First-principles data

We ran r2SCAN meta-GGA on a neutral As vacancy (site 1 of 3) in NaH2As3O9 (P-1) (30-atom cell) and found that its total spin moment m_s of the cell is 3 μB and its maximum atom-resolved spin moment is 0.871 μB.

We ran LAK on the (001) surface plane of tetragonal BaO2 (I4/mmm) (6.8 Å thick layer) (remark: doubtful: it includes the strain energy of another functional's geometry) and found that its γ_surf is 0.38 J m⁻².

We ran DFT (PBEsol) on the (010) surface of Ti2SiGe (C2/m) (7.3 Å film) and found that its vacuum work function is 4.17 eV.

When a neutral Se interstitial in Pt5S2Se8 (P-3m1) (45-atom cell, from the pure elements) is calculated with PET-OMat-S (machine-learned potential) (remark: doubtful: it includes the strain energy of another functional's geometry), the defect formation energy is 3.16 eV.

When the (100) surface plane of anti-K2NiF4-type Sr4Sb2O (4.9 Å thick layer) is calculated with PBE+D4, the ionisation energy is 2.99 eV.

When a neutral O interstitial in SnGe7 (P3m1) (32-atom cell, Ge-rich) is calculated with DFT (PBEsol), the defect formation energy is -1.54 eV.

We ran DFT (PBEsol) on Nb6SnPb (Pm-3) and found that its maximum phonon frequency at Γ (simulation cell) is 202.1 cm-1 and its excess enthalpy over a mechanical mixture of Pm-3n Nb3Sn and Pm-3n Nb3Pb is -1.803 meV per atom.

We ran PBE+D3(BJ) on a sheet of SnO (Pmn21) (4 layers) and found that its cleaving energy is 0.42 J m⁻².

We ran DFT (PBE) on a 2D sheet of HgSbSeS2 and found that its CBM effective mass is 0.33 m_0.

When neutral Ge_{i} in ordered Ge1.5Si1.5N4 (P-6) (28 atoms per supercell, pure elements as reference) is calculated with DFT-LDA (remark: doubtful: it includes the strain energy of another functional's geometry), the defect formation energy is 4.78 eV.

We ran MS2 on the (11-20) surface plane of TaTiSi2 (P-6m2) (4.4 Å thick layer) and found that its vacuum work function is 3.52 eV.

When Bi substituting for W (site 1 of 2) in TaW2MoS8 (Pmm2) (1 in 4) is calculated with PBE+D3(BJ), the DOS within ~0.4 eV of E_F is 0.191 states/eV per atom.

We ran DFT (PBEsol) on Mg_{Al} in Al2YLaO6 (R32) (sublattice concentration 1/8) and found that its cell length a is 5.339 Å, its unit-cell parameter c is 12.92 Å, its average distance from the dopant site to its 6 nearest neighbors is 2.009 Å and its volume change per atom is 1.638 %.

When the (110) surface plane of TlNaGeF6 (F-43m) (11.7 Å thick layer) is calculated with DFT-LDA, the calculated smallest direct gap is 5.130 eV.

We ran EAM (force field) on Fe2CoNi (Pmmm) (remark: without LO-TO splitting) and found that its highest Γ-point phonon frequency is 297 cm-1.

When HfVS4 (P2/m) is calculated with PBE+D3(BJ), the DOS within ~0.2 eV of E_F is 0.460 states/eV per atom, the degree of spin polarisation around E_F is 87.12 % and the maximum atom-resolved spin moment is 1.020 μB.

We ran WC on the (110) surface plane of GaAs (12.2 Å thick layer) (remark: doubtful: it includes the strain energy of another functional's geometry) and found that its γ_surf is 0.72 J m⁻². In experiments on the (110) surface of GaAs (F-43m), the surface energy is 0.86 J/m² (zinc-blende, (110) face).

We ran DFT-LDA on the (010) surface plane of Cu3Ni (C2/m) (6.3 Å thick layer) (remark: doubtful) and found that its DOS within ~0.2 eV of E_F is 0.544 states/eV per atom.

When the (100) surface plane of NiSi (Pmmn) (7.4 Å thick layer) is calculated with DFT (PBEsol), the DOS within ~0.2 eV of E_F is 0.435 states/eV per atom.

When Ag substituting for Cd (site 2 of 2) in CdZnO2 (P3m1) (1 in 8) is calculated with DFT (PBEsol), the cell length a is 3.350 Å, the unit-cell parameter c is 11.33 Å, the average distance from the dopant site to its 4 nearest neighbors is 2.175 Å and the volume change per atom is -0.450 %.

We ran DFT (PBE) on TaNb3N4 (C2) (remark: doubtful) and found that its CBM effective mass is 0.54 m_0.

When the (10-11) surface plane of lonsdaleite (C) (P6_3/mmc) (6.8 Å thick hydrogen-passivated film) is calculated with PBEsol+D3, the ionisation energy is 3.56 eV.

We ran r2SCAN meta-GGA on Cu5IrMoW (Amm2) and found that its E_f is 0.25 eV atom⁻¹.

We ran DFT-LDA on the (001) surface plane of cubic ZrN (9.2 Å thick layer) (remark: doubtful: it includes the strain energy of another functional's geometry) and found that its γ_surf is 1.85 J m⁻².

When a 2D sheet of GaS (R-3m) (1-layer-thick film) is calculated with PBE+D3(BJ), the cleaving energy is 0.29 J m⁻².

When neutral V_{Se} (site 3 of 3) in Al2Se3 (Cc) (supercell of 30 atoms) is calculated with r2SCAN meta-GGA, the average outward displacement of the defect's nearest neighbors is 0.090 Å and the displacement d_max of the most displaced host atom is 1.221 Å.

We ran DFT (PBEsol) on M'-YTaO4 (P2/c) and found that its calculated band-gap energy is 3.97 eV. Measurements on it find an optical gap of 5.1 eV (at an unstated temperature, from absorption and luminescence, on a powder).

When a sheet of Sn2GeSe6 (P-31m) (2 layers) is calculated with HSE06@PBE, the ionisation energy is 6.28 eV.

We ran DFT (PBE) on GaNaSSe (P3m1) and found that its elastic stiffness constant C44 is 18.32 GPa, its Poisson's ratio (Voigt–Reuss–Hill average) is 0.298, its longitudinal sound velocity v_l (polycrystalline) is 4.410 km s⁻¹, its transverse sound velocity v_t of the polycrystalline aggregate is 2.367 km s⁻¹ and its θ_D^el is 286.6 K.

When the (11-20) surface plane of ordered Cd0.2Zn0.8S (R3m) (5.8 Å thick layer) is calculated with DFT (PBEsol), the ionisation energy is 5.98 eV.

When TaSiC2 (P3m1) is calculated with DFT (PBE), the E_f is 0.07 eV atom⁻¹.

When a 2D sheet of SnTiS4 (C2/m) (1-layer-thick film) is calculated with PBE+D3(BJ), the mean nearest-neighbour distance is 2.473 Å, the thickness between the outermost atoms is 2.923 Å, the cell length a is 3.516 Å and the b is 6.216 Å.